First-principles data

[r²SCAN] Ga2 La1 Pt3 in P6/mmm: V/N = 18 Å^3/atom
[r²SCAN] La1 Mg2 Ni1 in Cmcm: V/N = 22 Å^3/atom; vs measured: volume 22.75 Å³/atom (diffraction)
[r²SCAN] O3 Sr2 Zn1 in C2/c: V/N = 15 Å^3/atom
[r²SCAN] AgZn7Hf8F48 in P-1: V/N = 15 Å^3/atom
[r²SCANh] arsenopyrite-type RuSbTe: V/N = 22 Å^3/atom
[HSE06+D3] Bi3SbO7 in P-1: V/N = 14 Å^3/atom; vs measured: volume 14.88 Å³/atom (diffraction)
[r²SCAN+rVV10] Pd2 Sb1 Sr2 in C2/c: V/N = 25 Å^3/atom
[r²SCAN+U] O15 Ti8 in P-1: V/N = 11 Å^3/atom; vs measured: volume 10.51 Å³/atom (diffraction)
[r²SCANh] O6 Sr3 W1 in P21/c: V/N = 15 Å^3/atom
[r²SCAN] Sc5 Sn1 in Cmcm: V/N = 24 Å^3/atom
[r²SCAN] TaAs in I41md: V/N = 17 Å^3/atom
[r²SCAN] Fe3 Ga1 Si2 in P212121: V/N = 12 Å^3/atom
[r²SCAN+rVV10] Ba2 Ge1 P2 in P21/c: V/N = 29 Å^3/atom
[r²SCANh] Cu2 Hg1 S3 Se1 Sn1 in Cm: V/N = 22 Å^3/atom
[r²SCAN] Br3 Na1 Sr1 in Cmcm: V/N = 30 Å^3/atom
[r²SCAN+rVV10] K2Nb3F9 in C2/m: V/N = 15 Å^3/atom
[r²SCAN] Ca1 Ni1 Si1 in P21/c: V/N = 19 Å^3/atom
[r²SCAN] Al16 Hf15 Ni1 Ti16 in P-3m1, NSP calculation: V/N = 18 Å^3/atom
[r²SCAN] Nb4 O32 Pt1 Sr23 in Cm: V/N = 17 Å^3/atom
[r²SCAN+rVV10] Pb3 Sc5 in P63/mcm, NSP calculation: V/N = 24 Å^3/atom; vs measured: Pb3 Sc5 (P63/mcm): volume 23.90 Å³/atom (diffraction)
[r²SCAN] Ga3 Mg1 Tb1 in I-4m2: V/N = 20 Å^3/atom
[HSE06] Al8 Mg7 N8 O8 Sr1 in P1, NSP calculation: V/N = 11 Å^3/atom
[r²SCAN+rVV10] SrAl2O4 in P21: V/N = 14 Å^3/atom; vs measured: volume 13.71 Å³/atom (diffraction)
[r²SCAN+rVV10] B12 Yb1 in Fm-3m: V/N = 8 Å^3/atom; vs measured: volume 7.98 Å³/atom (100 K, diffraction)
[r²SCAN] Ni2 Tb1 Zn9 in I41/amd: V/N = 14 Å^3/atom
[r²SCAN] C2 Ga2 Ti3 in P-3m1: V/N = 14 Å^3/atom
[r²SCAN+rVV10] La4Ru2I in R-3m: V/N = 31 Å^3/atom
[r²SCAN] Ga1 Mg3 Sr1 in P21/m: V/N = 26 Å^3/atom
[r²SCAN] orthorhombic Sr2Ge in Pnma: V/N = 34 Å^3/atom; vs measured: volume 33.67 Å³/atom (diffraction)
[r²SCAN+rVV10] ordered Mg0.25Zn0.75Te in I-42m: V/N = 29 Å^3/atom
[r²SCAN+rVV10] Ir5 La7 in C2/m: V/N = 27 Å^3/atom
[r²SCAN] Bi1 In1 O4 in I41md: V/N = 13 Å^3/atom